Simulation summary

[GGA-PBEsol] covellite CuS (space group P6₃/mmc): enthalpy of formation = -0.2 eV per atom [measured: formation enthalpy = -53.1 kJ/mol (covellite, 298.15 K)]
[GGA-PBEsol] ZnAg₂Ti₄Mg (space group R-3m): enthalpy of formation = 0.1 eV per atom
[SevenNet-l3i5 (machine-learned potential)] AlGa₄BP₄Sb₂ (space group Cm): enthalpy of formation = -0.2 eV per atom
[rVV10] ZrIrTe₄ (space group P2/m): enthalpy of formation = -0.4 eV per atom
[GGA-PBEsol] Al₅Pt₂Ti (space group I4/mmm): enthalpy of formation = -0.7 eV per atom
[HSE] AlIn₂PAs₂ (space group P-3m1) (remark: doubtful: it includes the strain energy of another functional's geometry): enthalpy of formation = -0.1 eV per atom
[RPA@r²SCAN] ZrCaTeO₆ (space group P312): enthalpy of formation = -2.5 eV per atom
[GGA-PBEsol] W₂Ta (space group P6₃/mmc): enthalpy of formation = 0.1 eV per atom
[LDA] Mn₃Si₄ (space group I4/mmm), ferromagnetic configuration (remark: doubtful: it includes the strain energy of another functional's geometry): enthalpy of formation = -0.5 eV per atom
[GGA-PBEsol] MgAg₂SiS₂Se₂ (space group C2): enthalpy of formation = -0.6 eV per atom
[SevenNet-l3i5 (machine-learned potential)] Co₄Ir₂MoTa (space group Cmmm): enthalpy of formation = -0.2 eV per atom
[PET-OMat-S (machine-learned potential)] KVS2 (space group R3m): enthalpy of formation = -1.0 eV per atom
[rSCAN] Hf6GaN (space group R-3) (remark: doubtful: it includes the strain energy of another functional's geometry): enthalpy of formation = -0.6 eV per atom
[PET-MAD-S 1.6 (machine-learned potential)] SrLi2SiTe4 (space group I222): enthalpy of formation = -1.0 eV per atom
[r²SCAN+D3(BJ)] C₇H₄BrNS (space group P2₁): enthalpy of formation = 0.0 eV per atom
[vdW-DF-cx] C₂H₄N₂O₂ (space group P2₁/c) (remark: doubtful: it includes the strain energy of another functional's geometry): enthalpy of formation = -0.5 eV per atom [measured: formation enthalpy = -331 kJ/mol (from enthalpy of combustion)]